{"formula": "LaLiBr4", "sg": "R-3m", "xc": "vdW-DF-C09", "lowest Γ-point phonon frequency excluding acoustic modes (imaginary reported as negative) [cm^-1]": -50.54}
{"formula": "LuYAl2O6", "sg": "Pmma", "case": "Pmma order with 67% unlike pairs", "xc": "GGA-PBEsol", "volume per atom [Å^3/atom]": 10.0}
{"formula": "MoMnTaP3", "sg": "R3", "xc": "SevenNet-0 (machine-learned potential)", "remark": "without LO-TO splitting", "highest-frequency Γ mode without LO–TO splitting [cm^-1]": 336}
{"formula": "Al2Co4NbTi", "sg": "Pmm2", "case": "[001] axis strained uniaxially by +1%", "xc": "GGA-PBEsol", "DOS within ~0.2 eV of EF [states/eV per atom]": 0.953, "energy difference ΔE with respect to the unstrained lattice [meV/atom]": 0.544, "uniaxial stress (tension positive) [GPa]": 1.291}
{"formula": "WSe2", "case": "isolated sheet", "xc": "r2SCAN meta-GGA", "orientationally averaged effective hole mass (harmonic average) [m0]": 0.418}
{"formula": "VFeS2Te2", "case": "isolated sheet", "xc": "GGA-PBEsol", "calculated bandgap [eV]": 0.00}
{"formula": "In3BP4", "sg": "P-43m", "xc": "r2SCAN meta-GGA", "electron effective mass [m0]": 0.26}
{"formula": "LaLuAl2O6", "sg": "I-42m", "case": "+1% biaxial strain in the (001) plane", "xc": "r2SCAN meta-GGA", "calculated bandgap [eV]": 4.52}
{"formula": "PtNi3Al4", "sg": "P4/mmm", "case": "+1.8% shear strain between [001] and [110]", "xc": "LDA (VWN)", "calculated bandgap [eV]": 0.00}
{"formula": "Sn8SSe4Te3", "sg": "Pm", "xc": "rev-vdW-DF2", "volume per atom [Å^3/atom]": 28.9}
{"formula": "Ni2PtCoFe4", "sg": "P4/mmm", "xc": "vdW-DF", "remark": "doubtful: it includes the strain energy of another functional's geometry", "formation energy from the elements [eV per atom]": -0.04}
{"formula": "ZnO", "sg": "F-43m", "experiment": "ZnO (P63mc): Poisson's ratio = 0.345 (isotropic average of measured elastic constants); ZnO (hexagonal, P63mc): Young's modulus = 122 GPa (293 K, polycrystal average from single-crystal data); ZnO (zincite, P63mc): shear modulus = 46.8 GPa (single crystal, 298 K)", "xc": "MACE-MPA-0 (machine-learned potential)", "Hill-averaged shear modulus GH [GPa]": 41.40, "Young's modulus (Voigt–Reuss–Hill average) [GPa]": 112.2, "C11 [GPa]": 157.7, "C12 [GPa]": 115.2, "C44 [GPa]": 64.56, "Voigt-Reuss-Hill Poisson ratio ν_VRH": 0.355}
{"formula": "ordered AlP0.5Sb0.5", "sg": "R3m", "xc": "PET-OMat-S (machine-learned potential)", "remark": "without LO-TO splitting", "highest-frequency Γ mode without LO–TO splitting [cm^-1]": 405}
{"formula": "monoclinic NbInO4", "xc": "GGA-PBEsol", "static relative permittivity": 20.4}
{"formula": "W6Ta", "sg": "I4/mmm", "case": "-0.75% (001) biaxial strain", "xc": "PET-MAD-S 1.6 (machine-learned potential)", "volume per atom [Å^3/atom]": 16.0}
{"formula": "ordered TiSe0.5Te1.5", "sg": "P3m1", "xc": "PBE+D3(BJ)", "lowest Γ-point phonon frequency excluding acoustic modes (imaginary reported as negative) [cm^-1]": 22.15}
{"formula": "ordered Ga0.5Al0.5N", "sg": "P3m1", "case": "[0001] axis strained uniaxially by -0.75%", "xc": "GGA-PBE", "remark": "without LO-TO splitting", "highest-frequency Γ mode without LO–TO splitting [cm^-1]": 695}
{"formula": "In10NiGd2", "sg": "I4/mmm", "xc": "PBE+U", "unit-cell edge length a [Å]": 4.639, "c [Å]": 32.51}
{"formula": "GaPtLi2", "sg": "F-43m", "xc": "GGA-PBEsol", "C44 [GPa]": 65.08, "Voigt-Reuss-Hill Poisson ratio ν_VRH": 0.327}
{"formula": "1T-PtSe2", "case": "external pressure of 2 GPa", "experiment": "PtSe2 (P-3m1) at ambient pressure: volume = 20.18 Å³/atom (diffraction)", "xc": "PBE+D3(BJ)", "volume per atom [Å^3/atom]": 19.2}
{"formula": "ordered W0.75Mo0.25O3", "sg": "Pmm2", "xc": "PET-OMat-S (machine-learned potential)", "volume per atom [Å^3/atom]": 14.3}
{"formula": "CdHgZn2S4", "sg": "Cm", "case": "-1.2% biaxial strain in the (010) plane", "xc": "PBE0@PBE", "calculated bandgap [eV]": 2.59}
{"formula": "PbCaRu2O6", "sg": "I-42m", "xc": "GGA-PBE", "formation energy from the elements [eV per atom]": -1.37}
{"formula": "NbMo2", "sg": "P-3m1", "xc": "GGA-PBE", "volume per atom [Å^3/atom]": 16.4}